Computed values

When SrZrO2Se in P4/mmm is calculated with LDA, the calculated band-gap energy is 1.81 eV.

We ran HSE06 on Hf2ZrSiO8 in I-4m2 and found that its calculated band-gap energy is 5.94 eV.

We ran r2SCAN+D3(BJ) on cinnabar-type HgSe in P3121 (+4.5% biaxial strain in the (10-10) plane) and found that its strain energy is 11.62 meV atom⁻¹ and its average in-plane normal stress (+ tensile, − compressive) is 1.453 GPa.

When cubic SrTiO3 in Pm-3m (+1% biaxial strain in the (001) plane) is calculated with rigid-ion Morse (force field), the strain energy is 1.870 meV atom⁻¹ and the average in-plane normal stress (+ tensile, − compressive) is 2.443 GPa.

When a two-dimensional crystal of arsenic triselenide (As2Se3) (uniaxially strained by -0.8% along a shortest lattice vector) is calculated with PBE, the EA is 3.38 eV.

When ReO3-type tungsten trioxide (+1% isotropic strain within the (001) plane) is calculated with PBEsol, the strain energy is 5.518 meV atom⁻¹ and the average in-plane normal stress (+ tensile, − compressive) is 6.451 GPa.

We ran PET-OMat-S (machine-learned potential) on In7GaAsSb7 in R3m and found that its ΔE_f is -0.12 eV atom⁻¹.

We ran SevenNet-0 (machine-learned potential) on AgBiV4O12 in #2 and found that its volume per atom is 15.5 Å³ per atom.

We ran PBEsol on Nb2TiO6 in #164 and found that its theoretical density is 6.198 g cm⁻³, its average nearest-neighbor distance ⟨d_NN⟩ is 2.074 Å, its cell length a is 3.505 Å, its c-axis lattice parameter is 8.304 Å and its average nearest-neighbor distance at the 8-coordinate Nb site is 2.121 Å.

When 8H-SiC in P63mc is calculated with PBEsol, the calculated band-gap energy is 1.66 eV. In experiments on SiC (P63mc), the band gap is 2.86 eV (8H, indirect, exciton gap).

We ran SCAN on Ti2CN in #59 (uniaxial strain ∥ [010]: +1.6%, transverse dimensions constant) and found that its electronic density of states near the Fermi level (within about 0.2 eV) is 0.284 states/eV per atom.

When TiNbN2 in #123 (applied [110]–[001] shear of +4.5%) is calculated with PET-MAD-S 1.6 (machine-learned potential), the strain energy is 4.675 meV atom⁻¹ and the shearing stress (τ) is 3.224 GPa.

We ran PBE on Mg3ZrSn2O9 in P-3m1 and found that its volume per atom is 13.8 Å³ per atom.

We ran PET-MAD-S 1.6 (machine-learned potential) on silicon-XII (-1% isotropic strain within the (0001) plane) and found that its volume per atom is 17.9 Å³ per atom. Experiment gives unstrained Si (Fd-3m) a volume of 20.02 Å³/atom (298 K, diffraction).

When Ga5AlP2As4 in R3 is calculated with HSE06@PBE, the calculated E_g^dir is 1.609 eV.

We ran HSE06 on ScBi2FeO6 in #146 (+1.5% isotropic strain within the (0001) plane) (remark: not the ground state) and found that its calculated band-gap energy is 3.50 eV.

When SnSi5C6 in #8 is calculated with GLLB-SC, the hole eff. mass (directional harmonic avg.) is 0.554 m₀.

When Cs2Mn3PbF12 in #166 is calculated with PBE+U, the highest spin moment of any atom is 4.190 μB.

When chalcopyrite magnesium silicon nitride in #122 (-1% [001] uniaxial strain) is calculated with SCAN (remark: doubtful: the differences between the cells may be largely numerical noise or rounding), the hole eff. mass (directional harmonic avg.) is 1.443 m₀.

We ran rVV10 on Sn2S2SeTe in P3m1 and found that its volume per atom is 27.2 Å³ per atom.

We ran PBEsol on Co2NiSn6 in P-3m1 and found that its volume per atom is 19.2 Å³ per atom.

When Ni3Cu in #166 is calculated with SevenNet-0 (machine-learned potential), the ΔE_f is 0.03 eV atom⁻¹.

When RbKDy2S4 in #12 (-2% isotropic strain within the (001) plane) is calculated with PBE, the volume per atom is 26.3 Å³ per atom.

We ran PBEsol on InVO3 in #161 (-1.2% [0001] uniaxial strain) and found that its electronic density of states near the Fermi level (within about 0.2 eV) is 0.598 states/eV per atom, its spin polarization near the Fermi level is 96.21 %, its highest spin moment of any atom is 1.444 μB, its strain energy is 0.533 meV atom⁻¹ and its σ (uniaxial, tension positive) is -1.219 GPa.